Simulation summary

Q: What does DFT (r2SCAN) give for Ni4Zn2AlGe [P4/mmm]?
A: The volume per atom is 12 Å³/atom.

Task: estimate the DFT (PBEsol) result for BaSr2Nb6F20 [C2/c].
Answer: volume per atom 16 Å³/atom

Task: estimate the r2SCAN+rVV10 result for TiMoTe2S2 [R-3m].
Answer: volume per atom 22 Å³/atom

Task: estimate the r2SCAN+rVV10 result for KCuSnSe3 [C2/c].
Answer: volume per atom 27 Å³/atom

Q: What does r2SCAN+U give for LiSr6La2V3O16 [C2/m]?
A: The volume per atom is 13 Å³/atom.

Q: What does hybrid DFT (HSE06) give for W2Se3S [P63/mmc]?
A: The volume per atom is 22 Å³/atom.

Experimentally, Cu3SbS3 (I-43m) has a volume of 19.51 Å³/atom (diffraction).
Q: What does DFT (r2SCAN) give for Cu3SbS3 [P21/c]?
A: The volume per atom is 19 Å³/atom.

Task: estimate the r2SCAN+rVV10 result for AlIrI2Br4 [P-1].
Answer: volume per atom 33 Å³/atom

Task: estimate the DFT (r2SCAN) result for ZnZrO3 [R-3].
Answer: volume per atom 12 Å³/atom

Measurements on NbO(PO4) (P4/n) find a volume of 11.97 Å³/atom (diffraction).
Task: estimate the DFT (r2SCAN) result for NbO(PO4) [P4/n].
Answer: volume per atom 12 Å³/atom

Q: What does DFT (r2SCAN) give for Pt2GeAsSe2 [P21]?
A: The volume per atom is 19 Å³/atom.

Task: estimate the DFT (r2SCAN) result for Ca3LaHf4O12 [Pm].
Answer: volume per atom 13 Å³/atom

Task: estimate the r2SCAN+rVV10 result for Sc5Te6 [C2/m].
Answer: volume per atom 27 Å³/atom

In the lab, V2O5 (Pmmn) shows a volume of 12.91 Å³/atom (diffraction).
Task: estimate the DFT (r2SCAN) result for α-V2O5 [Pmmn].
Answer: volume per atom 13 Å³/atom

As measured, MnAs (Pnma) has a volume of 16.73 Å³/atom (diffraction).
Task: estimate the DFT (r2SCAN) result for MnAs [P63/mmc].
Answer: volume per atom 18 Å³/atom

Q: What does DFT (r2SCAN) give for Ag3PSe4 [Pmn21]?
A: The volume per atom is 24 Å³/atom.

Q: What does DFT (r2SCAN) give for B11N10 [P2/m] (spin-unpolarized)?
A: The volume per atom is 10 Å³/atom.

Task: estimate the r2SCAN+rVV10 result for Cu2SiSe3 [Cc].
Answer: volume per atom 20 Å³/atom

Q: What does r2SCANh give for Cu2Ti3O7 [P-1]?
A: The volume per atom is 12 Å³/atom.

Task: estimate the r2SCAN+rVV10 result for PbCd2Te4 [I-42m].
Answer: volume per atom 35 Å³/atom

Task: estimate the DFT (r2SCAN) result for Cd2NbSbO7 [Ima2].
Answer: volume per atom 13 Å³/atom

Task: estimate the DFT (r2SCAN) result for NaZr8TaC8Sb2 [R-3m].
Answer: volume per atom 15 Å³/atom

Task: estimate the DFT (r2SCAN) result for Sc4Ta2C4O [P-3m1].
Answer: volume per atom 13 Å³/atom

Task: estimate the DFT (r2SCAN) result for CmBN2 [R-3c].
Answer: volume per atom 12 Å³/atom

Task: estimate the DFT (r2SCAN) result for RbCuGeS3 [C2/c].
Answer: volume per atom 24 Å³/atom

Task: estimate the DFT (r2SCAN) result for IrSiSe [P21/c].
Answer: volume per atom 17 Å³/atom

Experimentally, Cu3Sn (Cmcm) has a volume of 14.29 Å³/atom (293 K, diffraction).
Task: estimate the DFT (r2SCAN) result for Cu3Sn [P4/nmm].
Answer: volume per atom 16 Å³/atom

Task: estimate the hybrid DFT (HSE06) result for CuZnGaSe3 [Cm].
Answer: volume per atom 23 Å³/atom

Q: What does r2SCAN+rVV10 give for HfMoCo2Si2 [Pmc21]?
A: The volume per atom is 13 Å³/atom.

Task: estimate the r2SCAN+rVV10 result for Ag7MnGaSn3Te4Se8 [P1].
Answer: volume per atom 28 Å³/atom

Q: What does HSEsol give for Rb13NaMgGe16 [P21/c]?
A: The volume per atom is 36 Å³/atom.

Task: estimate the DFT (r2SCAN) result for HfCuGa [F-43m].
Answer: volume per atom 17 Å³/atom